Calculated properties

Q: What does GGA-PBE give for the (11-20) surface of GaAlB2N4 (P3m1) (4.3 Å film)?
A: The electron affinity χ is 3.45 eV.

Task: estimate the HSE06@PBE result for the (110) surface of NaNO2 (Imm2) (15.2 Å film).
Answer: electron affinity χ 2.63 eV

Task: estimate the HSE06@PBE result for a 2D slab of MoSeS (Pm) (number of layers: 1).
Answer: electron affinity χ 3.55 eV

Q: What does DFT-LDA give for the (100) surface of PbFCl-type ZrOS (thickness t = 19.9 Å)?
A: The electron affinity χ is 5.10 eV.

Task: estimate the GGA-PBEsol result for the (11-20) surface of AlBN2 (P3m1) (thickness t = 8.6 Å).
Answer: electron affinity χ 2.49 eV

Q: What does GGA-PBE give for the (10-10) surface of R8 Si (H-passivated thin film, t = 8.9 Å)?
A: The electron affinity χ is 3.91 eV.

Q: What does GGA-PBEsol give for the (11-20) surface of Cd2AsBr (P3m1) (4.4 Å film)?
A: The electron affinity χ is 3.69 eV.

Task: estimate the GGA-PBEsol result for the (010) surface of AlGa3N4 (Cm) (thickness t = 4.7 Å).
Answer: electron affinity χ 4.12 eV

Q: What does DFT-LDA give for the (11-20) surface of GaAlN2 (R-3m) (thickness t = 7.3 Å)?
A: The electron affinity χ is 4.73 eV.

Q: What does PBE+D3(BJ) give for a 2D slab of Ga2TeSe (R3m) (layer count 4) (remark: doubtful)?
A: The electron affinity χ is 3.85 eV.

Task: estimate the DFT-LDA result for a 2D slab of orthorhombic SnSe (Pnma) (number of layers: 1).
Answer: electron affinity χ 3.66 eV
When SnSe (orthorhombic (GeS-type, Pnma)) is measured, the electron affinity is 4.03 eV ((100) face, photoemission plus optical absorption).

Task: estimate the GGA-PBE result for a (11-20)-cut slab of In2GaAs3 (thickness ≈ 11 Å, indexed as {110} in the underlying cubic cell, Sb substituted for the outermost As).
Answer: electron affinity χ 4.08 eV